{"compound": "Hg2Ca3As4", "space_group": "C2/m, no. 12", "method": "r2SCAN+SOC", "DOS within ~0.2 eV of EF [states/eV per atom]": 0.071}
{"compound": "V5Pd", "space_group": "C2/m", "method": "r2SCAN+rVV10", "DOS within ~0.2 eV of EF [states/eV per atom]": 0.837}
{"compound": "Al2CuRhFe2Ti2", "space_group": "P-4m2, no. 115", "method": "HSE", "remark": "doubtful", "DOS within ~0.2 eV of EF [states/eV per atom]": 0.311}
{"compound": "Ru2GdSi2", "space_group": "I4/mmm, no. 139", "method": "PBEsol+U+SOC", "DOS within ~0.2 eV of EF [states/eV per atom]": 0.510, "largest on-site spin moment [μB]": 6.877, "largest orbital moment magnitude on any atom [μB]": 0.002, "lab value": "ordered moment = 6.98 μB (tetragonal ThCr2Si2-type, for Gd, 5 K, neutron powder diffraction)"}
{"compound": "Pd4AuY", "space_group": "F-43m, no. 216", "method": "rev-vdW-DF2+U+SOC", "remark": "doubtful", "DOS within ~0.2 eV of EF [states/eV per atom]": 0.608}
{"compound": "Sc3CoIn2", "space_group": "P4/mmm", "system": "at 5 GPa", "method": "GGA-PBEsol", "DOS within ~0.2 eV of EF [states/eV per atom]": 0.579, "local orbital moment on the most magnetic species [μB]": 0.027, "spin polarisation in the vicinity of the Fermi level [%]": -0.49}
{"compound": "WNb2Hf2C5", "space_group": "R3m, no. 160", "system": "+1.6% (0001) biaxial strain", "method": "TM", "DOS within ~0.2 eV of EF [states/eV per atom]": 0.277}
{"compound": "Ta3V5", "space_group": "P4/mmm, no. 123", "method": "OFR2", "DOS within ~0.2 eV of EF [states/eV per atom]": 1.599}
{"compound": "Ni3Ti", "space_group": "Pmmn, no. 59", "method": "GGA-PBEsol", "DOS within ~0.2 eV of EF [states/eV per atom]": 0.494, "arithmetic mean of the Voigt and Reuss shear moduli [GPa]": 87.91, "modulus of elasticity (Hill average) [GPa]": 231.8, "ν (Hill average)": 0.318, "polycrystalline longitudinal elastic wave velocity vl [km s⁻¹]": 6.342, "vt (polycrystal) [km s⁻¹]": 3.274}
{"compound": "PtSnHfTe6", "space_group": "P3m1, no. 156", "system": "at 4.5 GPa", "method": "HSE06+D3(BJ)", "DOS within ~0.2 eV of EF [states/eV per atom]": 0.246}
{"compound": "Ni3CoSi4", "space_group": "R3, no. 146", "system": "(11-20) plane strained biaxially by +3%, remaining dimensions unchanged", "method": "r²SCAN", "DOS within ~0.2 eV of EF [states/eV per atom]": 0.292, "elastic strain energy [meV/atom]": 27.80, "mean biaxial stress (tension positive) [GPa]": 12.50}
{"compound": "AuCu3Rh2La4", "space_group": "Cm, no. 8", "system": "+2% (001) biaxial strain", "method": "r²SCAN", "DOS within ~0.2 eV of EF [states/eV per atom]": 0.580}